Relaxed structures from a DFT study of Sr on Y's site in YOF (R-3m)

They can include metastable forms and reference structures, such as a clean host or a free molecule. Learned potentials proposed many of the starting structures, and made any amorphous part.

A periodic cell (F22O22SrY21, charge -1), relaxed in r2SCAN:
66
Lattice="7.5924 -6.5752 0 -7.5924 -2.1917 6.2998 -1.8981 -7.6711 -6.2998" pbc="T T T"
F 0.036 -8.782 -5.638
Y 3.806 -13.156 -4.557
Y -1.894 -9.862 -4.56
Y 1.914 -9.869 -4.576
O -1.895 -7.68 -4.117
O 0.033 -10.963 -4.029
O 3.815 -10.943 -4.025
O 1.916 -7.691 -4.028
O 0 -13.153 -2.293
O -1.9 -10.012 -2.335
O -5.709 -9.872 -2.306
O 1.904 -9.867 -2.31
O 5.693 -9.85 -2.295
O -3.925 -6.502 -2.328
O 0.13 -6.499 -2.325
Y -3.795 -10.965 -1.748
Y 0.001 -10.965 -1.746
Y 3.786 -10.956 -1.746
Y -5.7 -7.667 -1.744
Y 1.9 -7.67 -1.746
Y 5.692 -7.674 -1.732
Y 0.003 -4.378 -1.74
Sr -1.899 -7.672 -1.636
F -5.686 -12.065 -0.698
F -1.896 -12.086 -0.669
F 1.861 -12.045 -0.65
F -7.598 -8.769 -0.688
F 0.079 -8.812 -0.65
F 3.785 -8.765 -0.69
F 1.935 -5.461 -0.652
F -0.002 -2.178 -0.685
F -3.884 -8.811 -0.649
F -1.9 -5.383 -0.637
F -1.896 -14.234 0.675
F -3.78 -10.968 0.674
F -0.024 -10.953 0.695
F -5.712 -7.659 0.701
F 1.895 -7.663 0.689
F 5.662 -7.688 0.666
F -3.834 -4.382 0.689
F 0.02 -4.376 0.694
F 3.824 -4.383 0.68
F -1.904 -7.665 0.813
Y -1.899 -12.049 1.729
Y -7.597 -8.77 1.744
Y -3.804 -8.766 1.738
Y -0.006 -8.763 1.74
Y 3.782 -8.77 1.726
Y -5.712 -5.476 1.733
Y -1.903 -5.473 1.736
Y 1.908 -5.476 1.731
O -1.905 -9.864 2.3
O 1.88 -9.863 2.293
O -7.606 -6.552 2.281
O -3.816 -6.563 2.299
O 0.011 -6.564 2.297
O 3.783 -6.594 2.275
O -1.927 -3.292 2.268
O -3.795 -8.761 4.009
O -0.003 -8.763 4.01
O -5.696 -5.472 4.015
O -1.898 -5.486 4.005
Y -3.799 -6.574 4.565
Y 0.002 -6.571 4.568
Y -5.697 -3.283 4.568
F -1.895 -7.673 5.604

A periodic cell (F22O22SrY21, charge +1), relaxed in r2SCAN with forces of up to 0.17 eV/Å left:
66
Lattice="7.5924 -6.5752 0 -7.5924 -2.1917 6.2998 -1.8981 -7.6711 -6.2998" pbc="T T T"
F -0.379 -8.543 -5.317
Y 3.622 -13.047 -4.835
Y 1.883 -9.825 -4.558
Y -1.955 -9.966 -4.523
O 0.022 -10.965 -4.049
O 3.767 -10.946 -4.046
O 1.915 -7.663 -4.047
O -2.396 -7.402 -3.633
O -3.429 -6.781 -2.688
O 0.01 -13.174 -2.28
O -1.873 -10.038 -2.317
O 1.935 -9.856 -2.297
O 5.712 -9.851 -2.315
O 0.131 -6.529 -2.325
Y 0.043 -10.999 -1.764
Y 3.863 -10.886 -1.777
Y -5.725 -7.768 -1.781
Y 5.725 -7.682 -1.764
Y -3.81 -10.957 -1.721
Y 1.931 -7.665 -1.736
Y 0.005 -4.381 -1.728
Sr -1.728 -7.778 -1.398
F 2.244 -12.26 -0.978
F -7.526 -8.798 -0.715
F 3.849 -8.772 -0.701
F 1.903 -5.459 -0.667
F 0.035 -2.209 -0.683
F -1.906 -12.128 -0.647
F -5.847 -11.921 -0.591
F 0.178 -8.883 -0.57
F -3.896 -8.739 -0.644
F -1.948 -5.411 -0.631
F 0.123 -11.105 0.575
F 3.745 -4.308 0.588
F -1.883 -14.376 0.673
F -3.78 -10.958 0.661
F -5.763 -7.619 0.707
F 1.933 -7.644 0.695
F 5.763 -7.624 0.664
F -3.878 -4.355 0.671
F -0.023 -4.371 0.717
F -1.882 -7.673 0.93
Y -1.886 -12.06 1.699
Y -3.787 -8.781 1.738
Y 3.78 -8.766 1.706
Y -5.69 -5.467 1.74
Y 1.869 -5.475 1.722
Y 0.03 -8.754 1.775
Y -7.532 -8.662 1.781
Y -1.938 -5.473 1.759
O -1.851 -9.909 2.257
O 1.883 -9.852 2.309
O -3.828 -6.574 2.279
O -7.609 -6.528 2.308
O 0.002 -6.545 2.312
O 3.781 -6.532 2.265
O -1.953 -3.296 2.272
O -3.779 -8.777 3.992
O -0.004 -8.748 4.026
O -5.701 -5.468 3.986
O -1.949 -5.451 4.037
O -3.802 -2.217 3.954
Y -3.843 -6.573 4.516
Y -0.002 -6.554 4.559
Y -5.721 -3.281 4.552
F -1.935 -7.65 5.517

A periodic cell (F22O22SrY21, charge +3), relaxed in r2SCAN with forces of up to 0.17 eV/Å left:
66
Lattice="7.5924 -6.5752 0 -7.5924 -2.1917 6.2998 -1.8981 -7.6711 -6.2998" pbc="T T T"
F -0.361 -8.566 -5.289
Y 3.602 -13.037 -4.897
Y -1.939 -10.021 -4.578
Y 1.874 -9.823 -4.557
O 1.926 -14.186 -3.973
O 0.025 -10.99 -4.034
O 3.757 -10.981 -3.996
O 1.921 -7.654 -4.035
O -2.35 -7.421 -3.618
O -3.333 -6.829 -2.813
O 0.097 -6.539 -2.363
O -0.009 -13.175 -2.273
O -1.869 -10.009 -2.349
O 1.921 -9.825 -2.297
O 5.711 -9.827 -2.326
Y 0.047 -10.997 -1.754
Y 5.728 -7.659 -1.763
Y -3.821 -10.952 -1.717
Y 3.846 -10.798 -1.714
Y -5.791 -7.784 -1.717
Y 1.931 -7.641 -1.729
Y -0.015 -4.379 -1.737
Sr -1.709 -7.789 -1.355
F 2.279 -12.266 -1.041
F -1.918 -12.109 -0.662
F -7.56 -8.805 -0.689
F -3.885 -8.726 -0.677
F 3.857 -8.731 -0.687
F 1.878 -5.471 -0.694
F -1.985 -5.422 -0.678
F 0.025 -2.218 -0.678
F -5.851 -11.941 -0.589
F 0.201 -8.868 -0.557
F 0.125 -11.107 0.573
F 3.73 -4.328 0.587
F -1.906 -14.381 0.707
F -3.789 -10.973 0.682
F -5.752 -7.613 0.686
F 1.965 -7.63 0.73
F 5.789 -7.597 0.706
F -0.029 -4.406 0.707
F -3.882 -4.336 0.671
F -1.878 -7.678 0.952
Y -1.886 -12.073 1.695
Y -3.775 -8.786 1.733
Y 3.794 -8.761 1.731
Y -7.498 -8.661 1.729
Y -5.69 -5.456 1.734
Y 1.872 -5.494 1.732
Y 0.044 -8.759 1.777
Y -1.943 -5.482 1.75
O -1.845 -9.915 2.264
O 1.894 -9.85 2.324
O -3.837 -6.573 2.276
O -7.604 -6.538 2.303
O 0.002 -6.55 2.322
O -1.946 -3.304 2.282
O -3.779 -8.768 3.978
O 0.001 -8.745 4.025
O -5.722 -5.469 3.974
O -1.963 -5.446 4.02
O -3.818 -2.221 3.972
Y -3.863 -6.563 4.51
Y -0.025 -6.544 4.559
Y -5.729 -3.296 4.566
F -1.942 -7.64 5.49

A periodic cell (F22O22SrY21, atomic moments summing to 0.9 μB), relaxed in r2SCAN:
66
Lattice="7.5924 -6.5752 0 -7.5924 -2.1917 6.2998 -1.8981 -7.6711 -6.2998" pbc="T T T"
F 0.031 -8.783 -5.63
Y 3.802 -13.161 -4.576
Y -1.896 -9.867 -4.577
Y 1.907 -9.866 -4.583
O -1.899 -7.682 -4.106
O 0.029 -10.964 -4.018
O 3.808 -10.949 -4.015
O 1.912 -7.686 -4.02
O 0.004 -13.152 -2.299
O -1.897 -10.003 -2.345
O -5.706 -9.871 -2.313
O 1.909 -9.862 -2.316
O 5.694 -9.847 -2.304
O -3.917 -6.501 -2.341
O 0.126 -6.499 -2.34
Y -3.801 -10.969 -1.743
Y 0.01 -10.966 -1.737
Y 3.795 -10.945 -1.737
Y -5.702 -7.668 -1.739
Y 1.909 -7.666 -1.739
Y 5.693 -7.664 -1.732
Y 0.005 -4.367 -1.731
Sr -1.897 -7.666 -1.63
F -5.689 -12.063 -0.697
F -1.896 -12.077 -0.68
F 1.868 -12.04 -0.663
F -7.594 -8.769 -0.695
F -3.883 -8.809 -0.651
F 0.084 -8.812 -0.653
F 3.789 -8.768 -0.698
F 1.928 -5.457 -0.661
F -0.005 -2.179 -0.689
F -1.893 -5.38 -0.642
F -1.895 -14.231 0.678
F -3.783 -10.975 0.683
F -0.02 -10.966 0.699
F -5.716 -7.654 0.7
F 1.907 -7.659 0.689
F 5.662 -7.688 0.67
F -3.829 -4.382 0.688
F 0.024 -4.375 0.7
F 3.822 -4.385 0.688
F -1.902 -7.669 0.816
Y -1.897 -12.053 1.723
Y -7.596 -8.771 1.725
Y -3.799 -8.765 1.731
Y 0 -8.765 1.734
Y 3.786 -8.774 1.721
Y -5.704 -5.476 1.729
Y -1.899 -5.48 1.733
Y 1.905 -5.481 1.726
O -1.901 -9.869 2.3
O 1.886 -9.862 2.293
O -7.604 -6.559 2.295
O -3.813 -6.567 2.3
O 0.013 -6.566 2.298
O 3.788 -6.593 2.286
O -1.921 -3.295 2.276
O -3.794 -8.761 4.003
O -0.004 -8.76 4.004
O -5.698 -5.466 4.008
O -1.901 -5.487 4.002
Y -3.805 -6.57 4.566
Y -0.001 -6.569 4.569
Y -5.699 -3.28 4.566
F -1.895 -7.671 5.607

A periodic cell (F22O22SrY21, charge +2, atomic moments summing to 0.9 μB), relaxed in r2SCAN with forces of up to 0.49 eV/Å left:
66
Lattice="7.5924 -6.5752 0 -7.5924 -2.1917 6.2998 -1.8981 -7.6711 -6.2998" pbc="T T T"
F -0.401 -8.544 -5.235
Y 3.581 -13.014 -4.899
Y 1.885 -9.82 -4.543
O 1.933 -14.176 -3.977
O 0.038 -11 -4.047
O 3.761 -10.985 -3.996
O -2.396 -7.395 -3.593
O -3.351 -6.825 -2.768
O 0.094 -6.549 -2.357
O -0.012 -13.186 -2.259
O -1.867 -10.017 -2.345
O -5.709 -9.891 -2.323
O 1.924 -9.817 -2.286
O 5.716 -9.836 -2.307
Y 0.043 -11 -1.765
Y 5.738 -7.67 -1.766
Y -3.809 -10.957 -1.721
Y 3.842 -10.775 -1.709
Y -5.808 -7.792 -1.716
Y 1.929 -7.637 -1.74
Y -0.008 -4.394 -1.742
Sr -1.683 -7.813 -1.343
F 2.289 -12.271 -1.066
F -7.551 -8.824 -0.67
F -3.881 -8.719 -0.674
F 3.867 -8.718 -0.668
F 1.887 -5.477 -0.683
F -1.998 -5.439 -0.672
F 0.04 -2.225 -0.664
F -1.916 -12.125 -0.644
F -5.861 -11.912 -0.569
F 0.209 -8.881 -0.539
F 0.138 -11.125 0.558
F 3.73 -4.312 0.569
F -1.9 -14.404 0.722
F -3.777 -10.972 0.674
F -5.748 -7.593 0.67
F 1.965 -7.628 0.729
F 5.816 -7.588 0.724
F -0.032 -4.423 0.697
F -3.892 -4.334 0.662
F -1.87 -7.675 0.951
Y -1.883 -12.064 1.708
Y -3.761 -8.787 1.739
Y 3.792 -8.758 1.741
Y -7.461 -8.648 1.742
Y -5.689 -5.453 1.75
Y 1.874 -5.499 1.74
Y -0.031 -2.388 1.733
Y 0.048 -8.753 1.793
Y -1.949 -5.483 1.761
O -5.655 -9.84 2.244
O -1.832 -9.913 2.259
O 1.895 -9.851 2.319
O -3.835 -6.575 2.268
O -7.604 -6.53 2.3
O -0.002 -6.545 2.325
O -1.954 -3.308 2.271
O -3.768 -8.775 3.985
O 0.004 -8.746 4.041
O -5.717 -5.474 3.988
O -1.965 -5.449 4.037
Y -3.86 -6.571 4.499
Y -0.028 -6.548 4.56
Y -5.725 -3.299 4.553
F -1.944 -7.647 5.501

A periodic cell (F22O22SrY21, charge +1), relaxed in r2SCAN with forces of up to 0.17 eV/Å left:
66
Lattice="7.5924 -6.5752 0 -7.5924 -2.1917 6.2998 -1.8981 -7.6711 -6.2998" pbc="T T T"
F 0.026 -8.897 -5.64
F 1.594 -11.875 -5.338
Y 3.749 -13.112 -4.545
Y 1.961 -9.784 -4.544
O -1.949 -7.643 -4.185
O 3.815 -10.931 -4.032
O 1.907 -7.669 -4.016
O -0.37 -10.765 -3.703
O -1.371 -10.144 -2.737
O 0.046 -13.16 -2.256
O -5.72 -9.907 -2.294
O 1.915 -9.919 -2.309
O 5.704 -9.857 -2.312
O -3.91 -6.518 -2.321
O 0.134 -6.514 -2.336
Y 5.645 -7.67 -1.781
Y 0.016 -4.402 -1.754
Y -3.877 -11.045 -1.744
Y 3.838 -10.969 -1.738
Y -5.66 -7.719 -1.744
Sr -1.844 -7.656 -1.694
Y 1.9 -7.671 -1.739
Y 0.204 -11.063 -1.481
F -3.682 -8.951 -0.808
F -0.044 -2.159 -0.775
F -5.642 -12.091 -0.7
F -1.904 -11.887 -0.719
F -7.602 -8.805 -0.667
F 3.749 -8.782 -0.7
F 1.973 -12.085 -0.571
F 0.046 -8.871 -0.623
F 1.97 -5.503 -0.644
F -1.863 -5.395 -0.643
F -1.889 -14.155 0.622
F -5.624 -7.734 0.637
F 5.59 -7.659 0.588
F -3.83 -10.97 0.704
F 1.853 -7.661 0.713
F -3.779 -4.364 0.729
F 0.085 -4.331 0.68
F 0.023 -10.997 0.764
F -1.91 -7.643 0.786
Y -0.16 -2.065 1.462
Y -1.89 -12.06 1.735
Y -7.588 -8.761 1.724
Y -3.787 -8.756 1.718
Y 3.748 -8.783 1.723
Y -1.898 -5.463 1.732
Y -0.032 -8.752 1.762
Y 1.852 -5.567 1.763
Y -5.674 -5.485 1.785
O -1.907 -9.87 2.268
O 1.859 -9.858 2.309
O -7.572 -6.584 2.266
O -3.799 -6.564 2.319
O -0.012 -6.559 2.318
O 3.765 -6.614 2.269
O -1.89 -3.22 2.311
O -3.806 -8.768 3.975
O -0.056 -8.724 4.042
O -5.697 -5.471 4.041
O -1.9 -5.493 3.998
Y -3.823 -6.588 4.557
Y -0.009 -6.558 4.595
Y -5.721 -3.273 4.56
F -2.035 -7.57 5.701

A periodic cell (F44O44SrY43, charge +1), relaxed in r2SCAN:
132
Lattice="-1.8981 -1.0959 12.5995 -11.3886 2.1917 -6.2998 3.7962 -10.9587 -6.2998" pbc="T T T"
O -8.115 -8.484 -9.901
O -5.554 -7.626 -8.63
O -7.571 -4.373 -8.599
Y -3.754 -8.778 -8.037
Y -5.666 -5.483 -8.019
Sr -7.421 -8.876 -7.673
F -1.901 -9.88 -6.991
F -3.759 -6.565 -6.955
F -9.475 -3.314 -6.981
F -7.631 -6.52 -6.933
F -0.094 -8.71 -5.678
F -3.766 -8.743 -5.574
F -9.534 -5.476 -5.602
F -5.683 -5.496 -5.603
F -1.88 -5.471 -5.602
F -7.565 -2.212 -5.624
F -7.57 -8.788 -5.345
F -9.874 1.305 -5.31
Y 1.707 -9.758 -4.817
Y -1.947 -9.859 -4.556
Y -3.784 -6.573 -4.554
Y -0.02 -6.534 -4.557
Y -9.477 -3.318 -4.554
Y -5.683 -3.3 -4.555
Y -5.674 -9.883 -4.493
Y -7.578 -6.571 -4.525
Y -7.576 -0.028 -4.538
O -5.66 -7.662 -3.967
O -1.881 -7.67 -3.986
O 1.861 -7.671 -4.018
O -7.583 -4.391 -3.996
O -3.787 -4.385 -3.996
O -9.47 -1.129 -4.037
O -5.692 -1.111 -4.006
O 2.232 -10.066 -2.653
O -5.685 -9.876 -2.257
O -1.902 -9.879 -2.255
O -7.584 -6.582 -2.267
O -3.762 -6.578 -2.269
O 0.023 -6.57 -2.265
O -9.48 -3.321 -2.28
O -5.68 -3.298 -2.273
O -1.893 -3.295 -2.275
O -11.368 -0.159 -2.322
O -7.579 -0.018 -2.304
O -3.8 -0.011 -2.297
Y 1.964 -7.599 -1.754
Y -9.475 -7.67 -1.733
Y -5.677 -7.672 -1.72
Y -1.88 -7.672 -1.744
Y -7.577 -4.39 -1.716
Y -3.787 -4.392 -1.723
Y 0.004 -4.378 -1.72
Y -9.466 -1.145 -1.727
Y -5.691 -1.106 -1.728
Y -1.903 -1.117 -1.739
F 0.323 -8.957 -0.938
F -7.554 -8.792 -0.675
F -3.803 -8.753 -0.662
F -9.494 -5.522 -0.654
F -5.686 -5.494 -0.68
F -1.884 -5.492 -0.657
F -7.587 -2.199 -0.672
F -3.773 -2.177 -0.662
F 0.026 -2.218 -0.67
F -9.301 0.978 -0.567
F -1.765 -7.761 0.6
F -0.038 -10.931 0.701
F -9.493 -7.783 0.698
F -5.71 -7.655 0.719
F -7.591 -4.378 0.681
F -3.814 -4.381 0.682
F 0.001 -4.391 0.712
F -9.504 -1.138 0.734
F -5.706 -1.099 0.693
F -1.828 -1.049 0.694
Y -3.78 -8.785 1.712
Y -9.487 -5.463 1.727
Y -5.679 -5.462 1.73
Y -1.898 -5.505 1.732
Y -7.608 -2.194 1.75
Y -3.819 -2.201 1.721
Y 0.024 -8.779 1.761
Y -7.509 -8.669 1.774
Y -0.051 -2.322 1.785
Y -11.382 -2.2 1.752
O -5.661 -9.885 2.242
O -1.904 -9.867 2.286
O 1.894 -9.861 2.315
O -3.768 -6.599 2.258
O -0.006 -6.578 2.306
O -7.593 -6.524 2.287
O -9.485 -3.305 2.31
O -5.711 -3.282 2.304
O -1.95 -3.323 2.276
O -11.398 -0.031 2.345
O -7.586 -0.013 2.323
O -3.829 0.028 2.281
O -3.798 -8.765 3.99
O 0.001 -8.767 4.004
O -5.672 -5.492 3.997
O -1.902 -5.485 4.013
O -11.378 -2.21 4.031
O -3.801 -2.226 3.981
O -7.616 -2.181 4.056
Y -1.922 -9.855 4.516
Y -3.835 -0.1 4.546
Y -3.787 -6.586 4.564
Y -0.005 -6.579 4.577
Y -9.487 -3.287 4.587
Y -5.702 -3.311 4.576
Y -1.898 -3.319 4.583
Y -11.413 -0.002 4.575
Y -7.594 0 4.602
F -0.045 -10.938 5.538
F -1.895 -7.661 5.603
F -7.569 -4.407 5.617
F -3.802 -4.388 5.624
F 0.003 -4.426 5.648
F -5.648 -1.124 5.592
F -1.982 -1.089 5.665
F -9.626 -1.024 5.725
F -0.005 -6.589 7.007
F -5.693 -3.29 6.99
F -1.888 -3.29 6.994
F -7.555 -0.039 6.964
Y -3.796 -4.388 8.039
Y -5.692 -1.109 8.039
Y -1.911 -1.108 8.07
O -1.901 -5.471 8.614
O -3.798 -2.203 8.599
O -1.912 -1.098 10.335

A periodic cell (F44O44SrY43, charge +1), relaxed in r2SCAN:
132
Lattice="-1.8981 -1.0959 12.5995 -11.3886 2.1917 -6.2998 3.7962 -10.9587 -6.2998" pbc="T T T"
O -7.641 -8.761 -10.465
O -5.564 -7.605 -8.628
O -7.596 -4.383 -8.599
Y -3.786 -8.761 -8.026
Sr -7.55 -8.742 -7.984
Y -5.71 -5.485 -8.021
F -1.896 -9.882 -6.995
F -3.764 -6.584 -6.95
F -9.47 -3.299 -6.956
F -7.606 -6.504 -6.938
F -3.796 -8.775 -5.608
F -0.017 -8.764 -5.624
F -9.533 -5.464 -5.577
F -5.674 -5.476 -5.603
F -1.901 -5.465 -5.6
F -9.471 0.97 -5.625
F -7.589 -8.773 -5.503
F -7.898 -2.029 -5.351
Y -1.905 -9.864 -4.563
Y 1.863 -9.817 -4.566
Y -7.587 -6.599 -4.558
Y -3.795 -6.578 -4.55
Y -0.014 -6.574 -4.565
Y -7.519 0.079 -4.56
Y -5.683 -9.85 -4.533
Y -9.541 -3.388 -4.54
Y -5.701 -3.306 -4.543
O -5.679 -7.668 -3.984
O -1.9 -7.671 -4.001
O 1.888 -7.623 -4.035
O -7.61 -4.409 -4.012
O -3.812 -4.385 -3.992
O -5.672 -1.099 -4.036
O -9.857 -0.911 -3.708
O -10.854 -0.281 -2.744
O -5.688 -9.868 -2.271
O -1.894 -9.865 -2.288
O 1.781 -9.79 -2.331
O -7.585 -6.601 -2.273
O -3.787 -6.577 -2.266
O -0.007 -6.576 -2.281
O -9.453 -3.284 -2.276
O -5.711 -3.298 -2.297
O -1.908 -3.29 -2.293
O -7.569 -0.056 -2.311
O -3.797 0.005 -2.314
Y -1.917 -1.079 -1.791
Y -9.499 -7.677 -1.728
Y -5.681 -7.679 -1.713
Y -1.894 -7.678 -1.724
Y 1.89 -7.67 -1.741
Y -7.571 -4.436 -1.725
Y -3.8 -4.389 -1.724
Y -0.011 -4.404 -1.745
Y -5.647 -1.106 -1.744
Y -9.288 -1.204 -1.48
F -0.036 -2.167 -0.774
F -7.596 -8.809 -0.661
F -3.788 -8.776 -0.671
F -9.498 -5.463 -0.702
F -5.69 -5.479 -0.667
F -1.885 -5.455 -0.655
F -3.826 -2.21 -0.712
F -0.037 -8.756 -0.644
F -7.504 -2.244 -0.618
F -9.442 0.982 -0.628
F 0.065 -10.991 0.64
F -2.01 -1.089 0.597
F -5.694 -7.668 0.695
F -9.497 -7.627 0.668
F -1.922 -7.64 0.711
F -7.605 -4.389 0.694
F -3.79 -4.372 0.711
F 0.05 -4.336 0.689
F -5.699 -1.099 0.695
F -9.457 -1.155 0.769
Y -0.166 -2.065 1.462
Y -0.009 -8.78 1.735
Y -7.602 -8.748 1.738
Y -3.789 -8.746 1.736
Y -9.492 -5.473 1.733
Y -1.92 -5.468 1.743
Y -3.849 -2.188 1.741
Y -5.716 -5.483 1.755
Y -11.408 -2.2 1.763
Y -7.58 -2.211 1.795
O -5.68 -9.861 2.284
O -1.89 -9.871 2.274
O 1.883 -9.857 2.299
O -7.605 -6.562 2.284
O -3.812 -6.559 2.317
O -0.033 -6.569 2.316
O -9.502 -3.291 2.322
O -5.708 -3.307 2.312
O -1.899 -3.226 2.326
O -11.376 -0.018 2.294
O -7.588 -0.007 2.308
O -3.817 -0.02 2.279
O -3.792 -8.774 4.006
O -0.01 -8.753 4.014
O -1.915 -5.49 4.02
O -11.406 -2.194 4.028
O -7.597 -2.202 4.029
O -3.84 -2.215 4.021
O -5.73 -5.471 4.054
Y -3.798 0.011 4.547
Y -1.896 -9.864 4.563
Y -3.827 -6.599 4.584
Y -0.009 -6.585 4.584
Y -2.01 -3.369 4.579
Y -9.521 -3.295 4.561
Y -5.726 -3.29 4.596
Y -11.376 0.003 4.552
Y -7.583 -0.001 4.571
F -1.794 -1.271 5.513
F -0.002 -10.952 5.59
F -1.905 -7.666 5.619
F -3.792 -4.396 5.605
F 0.002 -4.228 5.583
F -9.453 -1.126 5.621
F -5.711 -1.091 5.632
F -7.733 -4.311 5.715
F -0.004 -6.503 6.946
F -5.689 -3.319 6.977
F -1.921 -3.325 7.007
F -7.602 0.007 7.003
Y -3.808 -4.396 8.048
Y -5.68 -1.099 8.007
Y -1.881 -1.099 8.031
O -1.906 -5.49 8.603
O -3.8 -2.192 8.569
O -1.892 -1.094 10.287

A periodic cell (F22O22SrY21, charge +3), relaxed in r2SCAN with forces of up to 0.32 eV/Å left:
66
Lattice="7.5924 -6.5752 0 -7.5924 -2.1917 6.2998 -1.8981 -7.6711 -6.2998" pbc="T T T"
F 0.007 -8.906 -5.605
F 1.601 -11.888 -5.319
Y 3.748 -13.121 -4.572
Y 1.982 -9.783 -4.566
O -1.955 -7.649 -4.174
O 3.817 -10.944 -4.008
O 1.904 -7.669 -4.025
O -0.392 -10.727 -3.629
O -1.326 -10.064 -2.782
O 0.124 -6.51 -2.361
O 0.05 -13.138 -2.29
O -5.739 -9.904 -2.3
O 1.908 -9.919 -2.331
O 5.704 -9.852 -2.325
O -3.908 -6.509 -2.335
Y 5.635 -7.653 -1.788
Y -3.918 -11.047 -1.707
Y 3.842 -10.951 -1.719
Y -5.667 -7.719 -1.738
Y 1.899 -7.681 -1.748
Sr -1.861 -7.626 -1.674
Y 0.02 -4.386 -1.737
Y 0.222 -11.065 -1.441
F -1.891 -11.85 -0.775
F -3.708 -8.937 -0.804
F -0.054 -2.159 -0.795
F -5.667 -12.089 -0.683
F -7.608 -8.794 -0.681
F 3.748 -8.786 -0.719
F 1.957 -5.52 -0.653
F 1.99 -12.076 -0.574
F 0.04 -8.879 -0.637
F -1.848 -5.374 -0.64
F -1.894 -14.146 0.624
F -5.638 -7.72 0.645
F 5.58 -7.667 0.585
F -3.814 -10.991 0.705
F 1.866 -7.687 0.712
F -3.76 -4.363 0.748
F 0.118 -4.311 0.719
F 0.025 -11.023 0.787
F -1.908 -7.641 0.793
Y -0.189 -2.065 1.421
Y -1.885 -12.068 1.734
Y -7.591 -8.782 1.692
Y 3.755 -8.798 1.725
Y -3.785 -8.75 1.697
Y 1.87 -5.62 1.724
Y -1.884 -5.468 1.744
Y -0.036 -8.765 1.755
Y -5.659 -5.498 1.792
O -1.913 -9.88 2.267
O 1.863 -9.87 2.316
O -7.57 -6.602 2.296
O -3.79 -6.568 2.331
O -0.005 -6.573 2.32
O 3.783 -6.626 2.279
O -1.863 -3.216 2.35
O -3.818 -8.772 3.953
O -0.057 -8.721 4.027
O -5.696 -5.473 4.04
O -1.91 -5.493 4.006
Y -3.827 -6.592 4.569
Y -0.014 -6.548 4.588
Y -5.736 -3.272 4.562
F -2.035 -7.589 5.688

A periodic cell (F22O22SrY21, charge +3, atomic moments summing to 1.7 μB), relaxed in r2SCAN with forces of up to 0.17 eV/Å left:
66
Lattice="7.5924 -6.5752 0 -7.5924 -2.1917 6.2998 -1.8981 -7.6711 -6.2998" pbc="T T T"
F 0.002 -8.954 -5.599
F 1.584 -11.892 -5.326
Y 2.021 -9.786 -4.584
Y 3.738 -13.105 -4.549
O -1.948 -7.656 -4.181
O 3.826 -10.929 -4.033
O 1.888 -7.683 -4.038
O -0.463 -10.678 -3.558
O -1.36 -10.051 -2.741
O 0.106 -6.391 -2.43
O 0.053 -13.107 -2.299
O -5.733 -9.907 -2.302
O 1.876 -9.939 -2.344
O 5.724 -9.854 -2.317
O -3.914 -6.502 -2.331
Y -5.65 -7.715 -1.762
Y 1.93 -7.685 -1.776
Y 5.631 -7.641 -1.807
Y -3.937 -11.051 -1.704
Y 3.842 -10.963 -1.734
Sr -1.884 -7.577 -1.671
Y 0.015 -4.3 -1.628
Y 0.246 -11.091 -1.393
F -1.885 -11.825 -0.771
F -3.699 -8.926 -0.807
F -0.059 -2.121 -0.791
F -5.675 -12.093 -0.678
F 0.016 -8.871 -0.667
F -7.6 -8.805 -0.714
F 3.727 -8.799 -0.739
F 1.924 -5.53 -0.657
F 2.007 -12.078 -0.552
F -1.813 -5.357 -0.608
F -1.845 -14.136 0.615
F -5.646 -7.724 0.631
F 5.551 -7.657 0.568
F -3.802 -10.978 0.692
F 1.858 -7.714 0.672
F -3.745 -4.374 0.745
F 0.033 -11.115 0.849
F -1.911 -7.638 0.791
F 0.17 -4.259 0.756
Y -0.235 -2.026 1.415
Y -7.596 -8.868 1.582
Y -3.787 -8.752 1.698
Y 3.748 -8.806 1.719
Y 1.884 -5.664 1.717
Y -1.917 -12.07 1.756
Y -0.042 -8.768 1.754
Y -5.613 -5.514 1.816
Y -1.89 -5.471 1.767
O -1.918 -9.881 2.252
O 1.863 -9.881 2.296
O -3.778 -6.575 2.342
O -0.005 -6.568 2.303
O 3.778 -6.642 2.263
O -7.535 -6.74 2.373
O -1.844 -3.201 2.356
O -3.827 -8.771 3.965
O -0.061 -8.722 4.015
O -1.902 -5.49 4.018
O -5.7 -5.469 4.054
Y -5.727 -3.268 4.528
Y -3.821 -6.594 4.581
Y -0.013 -6.555 4.568
F -2.02 -7.579 5.692
